α-iron(III) oxide (space group R-3c), spins antiparallel between neighbouring (10-10) planes
functional: vdW-DF-cx
net magnetic moment: 0.0 μB/atom
measured: Fe2O3 (α (hematite), R-3c): saturation moment per atom 0.002 μB (in a saturating field, along perpendicular to [111], weak ferromagnetic moment of canted antiferromagnet)

tetragonal Al1 Fe2 Mn1 (space group I4/mmm), biaxially strained by -1% in the (100) plane
functional: WC
remark: doubtful
largest spin moment on one atom: 2.110 μB

orthorhombic tin antimonide (space group Pmna), biaxially strained by -3% in the (001) plane
functional: SevenNet-l3i5 (machine-learned potential)
energy relative to the unstrained cell: 13.38 meV/atom
mean in-plane stress, positive in tension: -2.611 GPa

trigonal silicon carbide (space group P3m1), uniaxial strain ε = +3% along [0001]
functional: DFT (PBEsol)
volume: 11 Å³/atom
measured: unstrained SiC (R3m): volume 10.36 Å³/atom (diffraction)

monoclinic HZO (space group Pc), biaxially strained by -0.75% in the (100) plane
functional: DFT (PBE)
calculated smallest direct gap: 3.845 eV

rhombohedral Ge2 N4 Sn1 (space group R3m), [1-100], [11-20] shear strain component = +1.2%
functional: HSE06@PBE
calculated smallest direct gap: 2.135 eV

cubic carbon (space group Fd-3m), biaxially strained by -0.5% in the (111) plane
functional: non-SCC DFTB (tight binding)
lowest optical phonon at the zone centre (negative if imaginary): 1374 cm⁻¹

hexagonal Si1 W1 (space group P-6m2)
functional: DFT (PBE)
remark: without LO-TO splitting
highest zone-center phonon frequency: 394 cm-1

cubic O1 S1 Sn1 (space group P213), uniaxial strain ε = +2% along [110]
functional: DFT-LDA
calculated band gap: 0.2 eV

monoclinic Cd2 Ge1 Li4 Pb1 S8 (space group Pm), under 0.5 GPa pressure
functional: DFT (PBEsol)
calculated smallest direct gap: 1.367 eV

orthorhombic K1 La1 Pt2 Sb2 (space group Pmm2)
functional: DFT (PBEsol)
density of states within about 0.2 eV of the Fermi level: 0.560 states/eV per atom

Ni (space group Im-3m)
functional: EAM (force field)
volume: 11 Å³/atom
measured: Ni (Fm-3m): volume 10.94 Å³/atom (293 K, diffraction)

Hf3SiO8 (space group Immm), -1.6% uniaxial strain along [010]
functional: DFT (PBEsol)
energy relative to the unstrained cell: 4.248 meV/atom
uniaxial stress, positive in tension: -7.496 GPa

tetragonal barium aluminum tantalate (space group P4/mmm), biaxially strained by +1% in the (001) plane
functional: DFT (PBEsol)
calculated smallest direct gap: 1.199 eV

PbSi5C3Ge3 (space group P3m1), at 8 GPa
functional: r2SCAN meta-GGA
remark: doubtful
density of states within about 0.4 eV of the Fermi level: 0.252 states/eV per atom

monoclinic Fe7 Ni1 (space group C2/m)
functional: DFT (PBE)
shortest distance from Ni to its first shell of neighbours: 2.468 Å
longest distance from Ni to its first shell of neighbours: 2.480 Å